Ca$_{8}$Ta$_{16}$O$_{31}$ (space group Pm) was studied in DFT (r2SCAN), where its theoretical band gap equals 1.33 eV.
Within r2SCAN+rVV10, MgAl$_{2}$Te$_{4}$ (space group Pc) is found to have a theoretical band gap of 2.40 eV.
YPa3N6 (space group Ia-3) was studied in DFT (r2SCAN), where its theoretical band gap equals 1.30 eV.
KBaSrYTi$_{4}$O$_{12}$ (space group P2/c) was studied in hybrid DFT (HSE06), where its theoretical band gap equals 5.92 eV.
Within DFT (r2SCAN), KGdZn$_{6}$V$_{16}$O$_{48}$ (space group P1) is found to have a theoretical band gap of 2.68 eV.
Ga$_{3}$BO$_{6}$ (space group Pnma) was studied in hybrid DFT (HSE06), where its theoretical band gap equals 4.99 eV.
Within r2SCAN+rVV10, NaW$_{4}$Si$_{9}$P$_{15}$ (space group P-3m1) is found to have a theoretical band gap of 0.88 eV.
Ti$_{3}$IrO (space group Cmcm) was studied in DFT (r2SCAN), where its theoretical band gap equals 0.00 eV.
Cs$_{2}$TcO$_{3}$F$_{3}$ (space group P6$_{3}$mc) was studied in hybrid DFT (HSE06), where its theoretical band gap equals 4.61 eV.
Bi14PdBr16 (space group P-1) was studied in hybrid DFT (HSE06), where its theoretical band gap equals 1.55 eV.
Within HSEsol, LiCuCdSiSe$_{4}$ (space group I-4) is found to have a theoretical band gap of 2.16 eV.
Ge3N4 (space group R3c) was studied in hybrid DFT (HSE06), where its theoretical band gap equals 3.57 eV.
ZnBeTe$_{2}$ (space group Pmn2$_{1}$) was studied in DFT (r2SCAN), where its theoretical band gap equals 2.23 eV.
TaW$_{4}$GeB$_{2}$ (space group I4/mcm) was studied in DFT (r2SCAN), where its theoretical band gap equals 0.00 eV.
Within hybrid DFT (HSE06), Ca$_{2}$Sc$_{2}$O$_{5}$ (space group Pnma) is found to have a theoretical band gap of 5.33 eV.
CaYSc$_{2}$Si$_{2}$S$_{2}$ (space group Pmmn) was studied in DFT (r2SCAN), where its theoretical band gap equals 0.00 eV.
Within hybrid DFT (HSE06), La3SmSi4O5N6 (space group P213) (remark: 4f levels left out) is found to have a theoretical band gap of 4.85 eV.
Within r2SCAN+rVV10, NaBiTiO$_{4}$ (space group Pbcm) is found to have a theoretical band gap of 2.54 eV.
HeLu$_{12}$N$_{6}$ (space group P-6m2) was studied in DFT (r2SCAN), where its theoretical band gap equals 0.00 eV.
CsTaWO$_{6}$ (space group P4$_{1}$22) was studied in hybrid DFT (HSE06), where its theoretical band gap equals 4.44 eV. As measured, CsTaWO6 (defect pyrochlore, Fd-3m) has an optical gap of 3.8 eV (powder, undoped).
Within hybrid DFT (HSE06), SrNb$_{2}$Se$_{4}$ (space group Pbcm) is found to have a theoretical band gap of 1.06 eV.
Within hybrid DFT (HSE06), Be3N2 (space group R-3c) is found to have a theoretical band gap of 5.58 eV. When Be3N2 (Ia-3) is measured, the band gap is 3.8 eV (film, ellipsometry).
Within hybrid DFT (HSE06), RbSiF$_{5}$ (space group Cm) is found to have a theoretical band gap of 7.76 eV.
Within hybrid DFT (HSE06), CaLu$_{2}$O$_{4}$ (space group Pnma) is found to have a theoretical band gap of 5.35 eV.
Within DFT (r2SCAN), Cu$_{2}$BeSiTe$_{3}$Se (space group P1) is found to have a theoretical band gap of 0.83 eV.
Within hybrid DFT (HSE06), KGeTaO$_{5}$ (space group P-1) is found to have a theoretical band gap of 5.08 eV.
Within hybrid DFT (HSE06), Ga$_{2}$SiO$_{5}$ (space group P2$_{1}$/m) is found to have a theoretical band gap of 5.45 eV.
MgNiGeO$_{4}$ (space group Imma) was studied in hybrid DFT (HSE06), where its theoretical band gap equals 4.15 eV.
Lu$_{12}$AlZr$_{10}$O$_{38}$(PO$_{4}$) (space group Cm) was studied in DFT (r2SCAN), where its theoretical band gap equals 4.49 eV.
Mg$_{2}$Ti$_{3}$O$_{8}$ (space group P4$_{3}$32) was studied in HSEsol, where its theoretical band gap equals 5.28 eV.
Na$_{3}$Ga$_{3}$SiSe$_{8}$ (space group P422) was studied in hybrid DFT (HSE06), where its theoretical band gap equals 2.68 eV.
MgMo$_{2}$O$_{7}$ (space group P2$_{1}$/c) was studied in hybrid DFT (HSE06), where its theoretical band gap equals 5.31 eV.